Calculations on scandium vanadate (ScVO<sub>4</sub>) [P6<sub>4</sub>22] with GGA-PBE yield a volume of 21.1 Å³ per atom. Measurements on ScVO4 (I41/amd) find a volume of 11.72 Å³/atom (diffraction). With r2SCAN meta-GGA, we obtain for lithium strontium vanadate (LiSrVO<sub>4</sub>) [Fdd2] a volume of 12.9 Å³ per atom. Calculations on Cs<sub>2</sub>In<sub>3</sub>Br<sub>9</sub> [R3m] with r2SCAN+rVV10 yield a volume of 33.9 Å³ per atom. Calculations on potassium metaphosphate (KPO<sub>3</sub>) [Pnma] with r2SCAN meta-GGA yield a volume of 16.1 Å³ per atom. As measured, KPO3 (Pnma) has a volume of 17.11 Å³/atom (diffraction). Calculations on CsRb<sub>3</sub>AuI<sub>3</sub> [Pm-3m] with r2SCAN+rVV10 yield a volume of 49.5 Å³ per atom. Calculations on lithium thiophosphate (Li<sub>3</sub>PS<sub>4</sub>) [P-43m] with r2SCAN meta-GGA yield a volume of 26.8 Å³ per atom. Calculations on GdCrNiB<sub>6</sub> [Imm2] with r2SCAN meta-GGA yield a volume of 9.2 Å³ per atom. Calculations on LiOH·H<sub>2</sub>O [Pm] with r2SCAN meta-GGA yield a volume of 7.5 Å³ per atom. In the lab, LiH3O2 (C2/m) shows a volume of 7.59 Å³/atom (diffraction). Calculations on Ta<sub>2</sub>RhIrSn<sub>2</sub> [I-42d] with r2SCAN+rVV10 yield a volume of 19.4 Å³ per atom. With HSE06 hybrid DFT, we obtain for NaSmO<sub>2</sub> [Cccm] a volume of 14.7 Å³ per atom. Calculations on CsBiHf<sub>2</sub>O<sub>6</sub> [Pmc2<sub>1</sub>] with GGA-PBEsol yield a volume of 14.6 Å³ per atom. With r2SCAN+D4, we obtain for Pt<sub>2</sub>COCl<sub>4</sub> [P-1] a volume of 22.7 Å³ per atom. With r2SCAN meta-GGA, we obtain for cubic CsSrCl3 [Pm-3m] a volume of 36.5 Å³ per atom. Calculations on YbZr2O5 [Cmcm] with r2SCAN meta-GGA yield a volume of 14.8 Å³ per atom. Calculations on zinc hexafluorostannate (ZnSnF<sub>6</sub>) [R-3] with PBE0 yield a volume of 14.5 Å³ per atom. When ZnSnF6 (R-3) is measured, the volume is 13.55 Å³/atom (diffraction). With r2SCAN meta-GGA, we obtain for MgZrN2 [Fd-3m] a volume of 11.5 Å³ per atom.